formula & symmetry & theory & remark & calculated energy gap [eV] & experiment \\
\hline
tetragonal thorium oxyselenide & P4/nmm & HSE06+D3 & - & 1.4 & band gap = 1.65 eV (single crystal, single-crystal optical absorption) \\
CuGeAsS & R3m & HSE & - & 0.3 & - \\
monoclinic AgBi$_3$O$_6$ & P2/m & r²SCANh & - & 1.4 & - \\
tetragonal SrZnSe$_2$ & P$\bar{4}$m2 & HSE & - & 2.1 & - \\
rhombohedral La$_7$Nb$_3$W$_4$O$_{30}$ & R3 & HSE & - & 4.9 & - \\
rhombohedral Nb$_2$CS$_2$ & R$\bar{3}$m & optB86b-vdW & - & 0.0 & Nb2CS2 (MXene): band gap = 0 eV (a metal, no gap) \\
monoclinic Ba$_2$Mg$_3$F$_{10}$ & C2/m & HSE & - & 9.5 & - \\
tetragonal perovskite sodium tantalate & - & HSE & - & 3.8 & NaTaO3 (perovskite, Pnma): band gap = 4.0 eV (powder, diffuse reflectance) \\
monoclinic Y$_2$IrO$_6$ & P2$_1$/c & HSE & - & 1.8 & - \\
orthorhombic Y$_3$GaO$_6$ & Cmc2$_1$ & HSE & - & 5.4 & band gap = 5.49 eV (powder, UV-visible absorption) \\
triclinic In$_2$TeS$_5$ & P1 & HSE & - & 2.6 & - \\
orthorhombic bismuth metasilicate & Cmc2$_1$ & G0W0 with spin-orbit coupling & - & 4.2 & - \\
trigonal MgGeTeO$_6$ & P$\bar{3}$1c & DD-r²SCANH with spin-orbit coupling & - & 6.3 & - \\
InAl2N3 & Cmc21 & an optimally tuned hybrid with spin-orbit coupling & - & 3.9 & - \\
CuZn2GaTe4 & I-42m & TASK & - & 1.6 & - \\
triclinic RuMo$_2$Se$_4$ & P1 & HSE & - & 0.8 & RuMo2Se4 (Chevrel phase, R-3): band gap = 1.3 eV \\
rhombohedral lead hafnate & R$\bar{3}$ & HSE06+D3 & - & 3.9 & PbHfO3 (perovskite, Pbam): band gap = 3.4 eV (optical measurement) \\
Ac2BiTe & Pmmn & r²SCAN & - & 0.0 & - \\
monoclinic TlDyCl$_4$ & C2/c & HSE & 4f levels left out & 5.6 & - \\
orthorhombic Ca$_3$In$_2$O$_6$ & Pmc2$_1$ & HSE & - & 3.8 & - \\
orthorhombic CdGeAsP & I2$_1$2$_1$2$_1$ & r²SCAN+rVV10 & - & 0.7 & - \\
monoclinic KAu(SO$_4$)$_2$ & C2/c & HSE & - & 3.2 & - \\
cubic Ag$_3$TaSe$_4$ & P$\bar{4}$3m & DD-r²SCANH with spin-orbit coupling & - & 3.0 & - \\
rhombohedral Cs$_3$Cu$_3$P$_2$ & R$\bar{3}$m & r²SCAN & - & 1.3 & - \\
monoclinic Cu$_2$CdGeTe$_2$S$_2$ & C2 & HSE & - & 1.1 & - \\
wurtzite magnesium telluride & - & HSE & - & 3.4 & band gap = 3.49 eV (β, wurtzite, direct) \\
K2LiInF6 & Fm-3m & DD-r²SCANH with spin-orbit coupling & - & 11.5 & - \\
monoclinic Ba$_2$Pd(AsO$_4$)$_2$ & C2/m & HSE & - & 3.7 & - \\
triclinic Ge$_2$Te$_3$ & P1 & r²SCAN+D4 & - & 1.3 & - \\
calcite-type VBO3 & R-3c & HSE & - & 2.8 & - \\
Ti2(PO4)3 & R-3c & HSE & - & 0.0 & - \\
tetragonal La$_2$Cu$_2$MgO$_6$ & I4/mmm & r²SCAN+U & - & 1.4 & - \\